| formula | symmetry | case | measured | functional | remark | result |
|---|---|---|---|---|---|---|
| triclinic C14H12N2O4 | P-1 | 6 GPa | - | TASK | doubtful | hole effective mass mh* harmonically averaged over directions 5.197 m_0 |
| cubic Pd-Mn-Ga compound Pd2MnGa | Fm-3m | 5 GPa | - | r2SCAN | - | density of states within about 0.2 eV of the Fermi energy 0.423 states/eV per atom; mean Fermi velocity ⟨vF⟩ 7.745 10⁵ m/s; electron spin polarization in an energy window around EF -18.93 %; largest single-site spin moment (m_max) 4.064 μ_B |
| rhombohedral ordered Mg0.25Cd0.75S0.5Se0.5 | R3m | - | - | HSE06 | - | calculated bandgap energy 1.85 eV |
| orthorhombic perovskite bismuth indate | Pna2_1 | (100) biaxial strain, ε = +2.25% | unstrained BiInO3 (Pna21): volume = 13.99 Å³/atom (diffraction) | PET-MAD-S 1.6 (machine-learned potential) | - | volume per atom 14.5 Å³ per atom |
| C12H36Cl12O6S6Tc3 | P-1 | - | - | HSE06 | - | calculated bandgap energy 3.13 eV |
| rhombohedral Sn3ZnTe4 (tin zinc telluride) | R-3m | - | - | vdW-DF-cx | - | density of states within about 0.2 eV of the Fermi energy 0.162 states/eV per atom |
| rhombohedral Mg3Hg4Se7 (magnesium mercury selenide) | R3m | R3m ordering, 43% unlike pairs | - | SevenNet-0 (machine-learned potential) | - | formation energy per atom -0.64 eV per atom |
| tetragonal BaSc2HfO6 (barium scandium hafnium oxide) | P4/mmm | - | - | PBEsol | - | volume per atom 12.7 Å³ per atom |
| Hf6N6TeS2 | P-31m | - | - | r2SCAN | without LO-TO splitting | highest-frequency Γ mode without LO–TO splitting 684 cm^-1 |
| monoclinic Mg2Cd3ZnS6 (magnesium cadmium zinc sulfide) | P2/m | [001] axis strained uniaxially by -3% | - | r2SCAN | - | strain energy Es 5.717 meV/atom; longitudinal stress in uniaxial tension (+) or compression (−) -2.711 GPa |
| orthorhombic CoAuInSb (cobalt gold indium antimonide) | Pmn2_1 | - | - | r2SCAN | - | density of states within about 0.4 eV of the Fermi energy 0.548 states/eV per atom |
| gamma-nitrogen (N) | - | - | N2 (Pa-3): optical gap = 8.5 eV (film, 6 K, VUV absorption) | rev-vdW-DF2 | - | calculated Eg^dir 6.975 eV |
| orthorhombic Ba-Zn-Ga compound Ba2ZnGa | Imm2 | - | - | PET-OMat-S (machine-learned potential) | - | formation energy per atom -0.23 eV per atom |
| TiTaMo5 | Fmm2 | - | - | PBEsol | - | formation energy per atom -0.06 eV per atom |
| trigonal Sr2YFe3O9 (strontium yttrium iron oxide) | P-3m1 | - | - | HSE12s | - | net magnetization 0.87 Bohr magnetons per atom |
| delafossite CuFeO2 | R-3m | - | ordered moment = 4.4 μB (delafosite, for Fe) | vdW-DF-C09 | - | density of states within about 0.2 eV of the Fermi energy 0.902 states/eV per atom; mean Fermi velocity ⟨vF⟩ 1.719 10⁵ m/s; electron spin polarization in an energy window around EF -23.11 %; largest single-site spin moment (m_max) 3.705 μ_B |
| LuInO3 | R3c | on the lattice of LuBiO3 | - | TASK | - | me* 0.35 m_0 |
| WAlO4 | Cmmm | +1.5% uniaxial strain along [010], other dimensions held | - | r2SCAN | - | density of states within about 0.2 eV of the Fermi energy 0.167 states/eV per atom; strain energy Es 3.071 meV/atom; longitudinal stress in uniaxial tension (+) or compression (−) 6.445 GPa |
| rhombohedral C4 N1 Ti4 W1 | R-3m | - | - | SevenNet-0 (machine-learned potential) | - | elastic stiffness coefficient c44 133.9 GPa; Poisson's ratio (Voigt–Reuss–Hill average) 0.326; longitudinal acoustic velocity (polycrystalline average) 7.909 km/s; isotropic aggregate VS 4.023 km/s; θD from the mean sound velocity 619.8 K |
| Li2TiF6 | P42/mnm | +1.6% biaxial strain in the (100) plane | - | r2SCAN | - | calculated bandgap energy 5.05 eV |
| tetragonal Hf-Mn-Rh compound Hf2MnRh | P4/mmm | - | - | LDA | doubtful | mean Fermi velocity ⟨vF⟩ 4.041 10⁵ m/s |
| MnFe3Ga4 | R3 | - | - | PBEsol | - | net magnetization 0.94 Bohr magnetons per atom |
| φ-AgIn2 | - | [110] axis strained uniaxially by +0.5% | unstrained AgIn2 (C16, I4/mcm): band gap = 0 eV (a metal, no gap) | r2SCAN | - | calculated bandgap energy 0.00 eV |
| orthorhombic Cr1 Ga2 O8 Te1 | Cmmm | - | - | TM | - | largest single-site spin moment (m_max) 1.970 μ_B |